DFT results

bismuth chromite (P4mm, #99), at p = 6 GPa by DFT-PBE → maximum local spin moment 2.570 Bohr magnetons [experimental value: BiCrO3 (monoclinic distorted perovskite, C2/c) at ambient pressure: ordered moment 2.55 μB (powder, for Cr, neutron diffraction)]
lonsdaleite (carbon) (P6_3/mmc, #194) by DFT (LDA) → volume per atom 5.6 A^3/atom [experimental value: volume 5.56 Å³/atom (diffraction)]
SrV2As2 (P-3m1), on the lattice of SrMn2As2 by LAK → density of states N(E) averaged over approximately EF ± 0.2 eV 0.571 states/eV per atom, maximum local spin moment 1.806 Bohr magnetons
Ag1 O2 (Fd-3m, #227) by DFT (r2SCAN) (remark: doubtful) → density of states N(E) averaged over approximately EF ± 0.4 eV 1.032 states/eV per atom
lanthanum oxyiodide (P4/nmm, #129) by optB88-vdW → calculated Eg^dir 3.176 eV [experimental value: optical gap 4.82 eV (powder, diffuse reflectance edge)]
Ag1 Ti1 (P4/nmm, #129) by r2SCAN+rVV10 → calculated VBM–CBM gap 0.00 eV
Ga4 Ni3 (C2/m, #12) by DFT-PBEsol → density of states N(E) averaged over approximately EF ± 0.2 eV 0.460 states/eV per atom
orthorhombic tridymite (silica) (C222_1, #20), +3% equibiaxial strain in (100) by DFT-PBE (remark: doubtful) → hole conductivity effective mass (directional harmonic mean) 1.880 m0
Nb1 O6 Zr2 (I4/mmm, #139) by revPBE (remark: doubtful: it includes the strain energy of another functional's geometry) → formation energy from the elements -2.96 eV/atom
diopside (calcium magnesium metasilicate) (C2/c, #15), +2% (001) biaxial strain, out-of-plane dimension fixed by DFT (r2SCAN) → avg. NN distance rNN 1.740 Å, minimum first-shell coordination distance d_min of O 1.599 Å, distance from O to its farthest first-shell neighbor 1.689 Å
SnSi2O6 (C2) by rVV10 → conduction-band effective mass 0.54 m0
HfNbGe2O8 (P-4m2), at 3 GPa by DFT-PBE → a 3.474 Å, c-axis length 10.64 Å, density ρ 7.042 g/cm3, avg. NN distance rNN 1.950 Å, minimum first-shell coordination distance d_min of Hf 1.992 Å, distance from Hf to its farthest first-shell neighbor 1.992 Å